First-principles data

When rhombohedral InGa$_{3}$Se$_{4}$ (space group No. 160) is calculated with r2SCAN+rVV10, the enthalpy of formation is -0.7 eV/atom.
When monoclinic Sr$_{5}$Ca$_{4}$C$_{9}$S$_{3}$ (space group No. 4) is calculated with BEEF-vdW, the enthalpy of formation is -0.7 eV/atom.
We ran DFT (r2SCAN) on tetragonal cesium tetrafluoroborate (CsBF$_{4}$) (space group No. 140) and found that its enthalpy of formation is -3.2 eV/atom. Measurements on CsBF4 (Pnma) find a formation enthalpy of -1888 kJ/mol (298.15 K, National Bureau of Standards critical evaluation of thermochemical measurements).
When orthorhombic Tl$_{2}$Ag$_{2}$SiS$_{4}$ (space group No. 72) is calculated with DFT (r2SCAN), the enthalpy of formation is -0.5 eV/atom.
When monoclinic SrMgZn$_{4}$P$_{4}$ (space group No. 12) is calculated with DFT (PBEsol), the enthalpy of formation is -0.5 eV/atom.
When ZrCl3 (space group P-62m) is calculated with r2SCAN+D4, the enthalpy of formation is -2.1 eV/atom. Measurements on ZrCl3 (phase not stated) find a formation enthalpy of -171 kcal/mol (298 K).
When orthorhombic copper(I) vanadate (Cu$_{3}$VO$_{4}$) (space group No. 31) is calculated with DFT (r2SCAN), the enthalpy of formation is -1.4 eV/atom.
When tetragonal indium monosulfide (InS) (space group No. 91) is calculated with r2SCAN+rVV10, the enthalpy of formation is -0.7 eV/atom. In the lab, InS (Pnnm) shows a formation enthalpy of -140 kJ/mol (298 K, thermochemical tables).
We ran DFT (r2SCAN) on monoclinic Ca$_{2}$ScSbO$_{6}$ (space group No. 14) and found that its enthalpy of formation is -3.0 eV/atom.
We ran r2SCAN+rVV10 on monoclinic LiAs$_{3}$O$_{4}$Cl$_{2}$ (space group No. 4) and found that its enthalpy of formation is -1.4 eV/atom.
When orthorhombic silver nitrate is calculated with r2SCAN+rVV10, the enthalpy of formation is -0.3 eV/atom. As measured, AgNO3 (Pbca) has a formation enthalpy of -124.39 kJ/mol (298.15 K).
When tetragonal Sc$_{4}$RuCd$_{5}$ (space group No. 83) is calculated with DFT (r2SCAN), the enthalpy of formation is -0.3 eV/atom.